Nb2Re (I4/mmm) by r²SCAN -> calculated energy band gap 0.00 eV
tetragonal ScNiRh$_2$B(212) surface (P4/mmm), no spin by r²SCAN -> surface formation energy 2.42 J/m^2
tetragonal Cu$_4$O$_3$ (I4$_1$/amd) by r²SCAN+U -> bulk modulus 137 GPa
orthorhombic CuGa$_2$PN$_4$ (Pmn2$_1$) by DD-r²SCANH with spin-orbit coupling -> DD-r²SCANH direct–fundamental gap difference E$_g$,dir − E$_g$ 0.25 eV
CaSc3SiAs (P4/nmm) by r²SCAN -> formation enthalpy -0.88 eV atom⁻¹
CaTc2Ge2 (I4/mmm) by r²SCAN -> net spin moment 0.00 μB per atom
cubic Ru$_2$TiSi (Fm$\bar{3}$m) by r²SCAN+rVV10 -> calculated energy band gap 0.09 eV; vs experimental value: band gap 0.24 eV (polycrystal)
MoTeO6 (Pc) by r²SCAN -> atomic volume 12.1 Å3/atom